At the AM05 level, CsRbLi4BiSb [Pmm2] shows an E_f of -0.50 eV atom⁻¹.
According to r2SCAN, BaSrCaFeS6 [F-43m] has a D(E) averaged from about 0.2 eV below to about 0.2 eV above EF of 0.479 states/eV per atom, a spin polarisation near the Fermi level of -30.30 % and a largest on-site spin moment of 2.607 Bohr magnetons.
According to SG4, LiCuSe [F-43m] has a bulk modulus K of 65 GPa.
According to TM, HgScOSe [C2/m] has an E_f of -1.87 eV atom⁻¹.
At the PET-MAD-S 1.6 (machine-learned potential) level, Zn2Y2Cu2As3P [Cm] (remark: without LO-TO splitting) shows a top zone-centre optical mode of 284 cm-1.
At the PET-OMAD-S+D3(BJ) (machine-learned potential) level, CdGaAsS [R3m] (+1% (0001) biaxial strain) shows a ΔE vs. the undeformed cell of 1.724 meV atom⁻¹ and a direction-averaged in-plane stress σip (positive for tension) of 1.197 GPa.
At the HSE06 level, Ba3Mg4O7 [Immm] shows a D(E) averaged from about 0.4 eV below to about 0.4 eV above EF of 0.075 states/eV per atom.
According to PET-OMAD-S (machine-learned potential), Zn5SSe3Te [R3m] has an E_f of -0.38 eV atom⁻¹.
According to vdW-DF2, LaYSc2Au4Si4 [C2/m] has a mean atomic volume of 21.8 A^3/atom.
At the SCAN level, Ti2Ta2Ru [I4/mmm] (on the lattice of Ti2Mo2Ru) shows a D(E) averaged from about 0.2 eV below to about 0.2 eV above EF of 1.011 states/eV per atom.
At the r2SCAN level, NiTaO4 [I-4m2] (remark: doubtful: a missing or small moment may come from starting with too little spin, or none) shows a theoretical density of 7.352 g/cc, a nearest-neighbor distance averaged over all atoms of 1.932 Å, an a-axis length of 3.891 Å, a unit cell dimension c of 9.061 Å and a mean distance d_avg of the 6 nearest atoms from the Ni site of 1.944 Å.
According to WC, CuAu-ordered CuGaS2 [P-4m2] has a hole effective mass (harmonic mean over directions) of 0.281 m_0. Experiment gives CuGaS2 (I-42d) a hole mass of 0.69 m_e (single crystal, Hall-effect analysis).
According to OFR2, Cu3In4 [Cmmm] (lattice parameters set to Rh3In4 values) has a D(E) averaged from about 0.2 eV below to about 0.2 eV above EF of 0.330 states/eV per atom.
According to r2SCAN50, Sr2AuO2Cl [R-3m] has a calculated minimum direct band gap of 6.831 eV.
At the PBEsol level, BaRh2As [R-3m] shows an intrinsic resistivity at 300 K of 31.0 μΩ·cm.
At the PBEsol level, BaMnNiAs2 [F222] shows an a-axis length of 5.625 Å, a lattice constant b of 5.640 Å, a unit cell dimension c of 12.55 Å, a theoretical density of 6.686 g/cc, a nearest-neighbor distance averaged over all atoms of 2.572 Å and an average distance between As and its 4 nearest neighbours of 2.374 Å.
At the PET-MAD-S 1.6 (machine-learned potential) level, LaPdZnGe2 [I-4m2] (+2% (110) biaxial strain, out-of-plane dimension fixed) (remark: without LO-TO splitting) shows a top zone-centre optical mode of 194 cm-1.
At the r2SCAN level, SiO2 [C2] (under uniaxial strain of -0.75% in the [100] direction) shows a ΔE vs. the undeformed cell of 0.188 meV atom⁻¹ and a tension-positive uniaxial stress of -0.466 GPa.
At the MACE-MPA-0 (machine-learned potential) level, V2SiO5 [I41/amd] (under uniaxial strain of -4.5% in the [001] direction) shows a ΔE vs. the undeformed cell of 11.50 meV atom⁻¹ and a tension-positive uniaxial stress of -6.922 GPa.
According to PBEsol, MAX-phase Ti2AlN has a mean atomic volume of 12.9 A^3/atom.
At the r2SCAN level, VCoGe [P63/mmc] (-0.8% (0001) biaxial strain) (remark: without LO-TO splitting) shows a top zone-centre optical mode of 311 cm-1.
At the PBEsol level, YbNi4Zn [F-43m] (on the lattice of YbNi4Au) (remark: doubtful) shows a net magnetization of 0.09 μB/atom.
According to MACE-MPA-0 (machine-learned potential), double perovskite LiLa2NbO6 has a lowest Γ-point phonon frequency excluding acoustic modes (imaginary reported as negative) of 60.26 cm-1.
According to PBEsol, MgCd2ZnSSe3 [Pm] (remark: without LO-TO splitting) has a top zone-centre optical mode of 307 cm-1.
At the HSE06 level, Tl2SiSe3 [P-1] (-1.6% (001) biaxial strain) shows a calculated band-gap energy of 2.25 eV. Experimentally, unstrained Tl2SiSe3 (phase not stated) has a band gap of 2.1 eV.
According to HSE06, Al4SeS5 [P1] has a mean atomic volume of 22.8 A^3/atom.
According to PBEsol, BaCa3Te4 [Cmmm] has a low-frequency dielectric constant of 13.5.
At the BEEF-vdW level, VSn3S5Se3 [Pm] (remark: doubtful: it relaxed to a cell whose proportions differ from the given one's by over 8%) shows a net magnetization of 0.07 μB/atom.
According to PBEsol, ScAsO4 [Pbcn] has a hole effective mass (harmonic mean over directions) of 3.619 m_0, a Hill shear modulus of 58.91 GPa, a VRH-averaged elastic modulus E of 157.0 GPa, a maximum zone-centre phonon frequency ω_max of the modelled cell of 826.9 cm-1, a νH of 0.333 and a longitudinal sound velocity vl (polycrystalline) of 7.001 km s⁻¹.
According to r2SCAN, CdZnTe2 [Pmc21] has an a-axis length of 4.451 Å, a lattice constant b of 7.769 Å, a unit cell dimension c of 7.355 Å, a theoretical density of 5.654 g/cc, a nearest-neighbor distance averaged over all atoms of 2.696 Å and a shortest Zn nearest-neighbour distance of 2.646 Å.
According to HISS, rock-salt ZrN ([001], [110] shear strain component = +2.25%) has a D(E) averaged from about 0.2 eV below to about 0.2 eV above EF of 0.268 states/eV per atom, an average Fermi velocity of 12.15 10⁵ m/s, a ΔE vs. the undeformed cell of 2.036 meV atom⁻¹ and a σ_shear of 2.782 GPa.
According to PET-OMat-S (machine-learned potential), Cs3RbBr4 [Cmmm] has an E_f of -1.90 eV atom⁻¹.